In the lab, CdSnAs2 (I-42d) shows a band gap of 0.26 eV (chalcopyrite). With G₀W₀@HSE06, we obtain for chalcopyrite cadmium tin arsenide (space group I-42d) (HSE06-optimized structure) a calculated least direct gap of 0.24 eV.
As measured, EuTe (Fm-3m) has an ordered moment of 6.94 μB (NaCl type, for Eu, extrapolated to 0 K). Calculations on rock-salt europium telluride with r2SCAN+rVV10 yield a spin moment of Eu of 6.89 μB.
With B3LYP, we obtain for Ba₃Ho₂P₄S₁₆ (space group Pbcn) an energy of formation of -1.33 eV/atom.
As measured, W (Im-3m) has a bulk modulus of 314 GPa (bcc). Calculations on W (space group Im-3m) with PET-MAD, Reuss's bound at 300 K, on a structure that the potential relaxed and DFT didn't yield a bulk modulus of 232 GPa.
With DFT-r2SCAN, we obtain for silver dimolybdate (space group P-1) an electronic permittivity of 5.48.
In experiments on Na2SrGeS4 (R3c), the volume is 23.15 Å³/atom (296 K, diffraction). With SCAN, we obtain for Na2SrGeS4 (space group R3c) a volume of 23.0 Å³/atom.
Calculations on TiAu2 (space group I4/mmm) with DFT-r2SCAN (remark: in its own antiferromagnetic order) yield a net moment of 0.00 μB/atom.
Measurements on AuIn2 (Fm-3m) find a formation enthalpy of -18 kcal/mol, or -0.26 eV/atom (298.15 K). Calculations on intermetallic AuIn₂ (space group Fm-3m) with PBE0 yield an energy of formation of -0.27 eV/atom.
As measured, NbRh3 (Pm-3m) has a volume of 14.34 Å³/atom (diffraction). Calculations on NbRh3 (space group Pm-3m) with optB86b-vdW yield a volume of 14.5 Å³/atom.
Calculations on calcium zinc phosphide (CaZn₂P₂) (space group P-3m1) with revPBE+D3 yield an energy of formation of -0.72 eV/atom.
With revPBE+D3, we obtain for bismuth copper oxyselenide (space group P4/nmm) a volume of 16.7 Å³/atom.
In experiments on FeSO4 (orthorhombic, Cmcm), the ordered moment is 4.1 μB (for Fe, 4.2 K). Calculations on β-ferrous sulfate with PBE+D3 (remark: D3 may have made this false) yield a spin moment of Fe of 3.30 μB.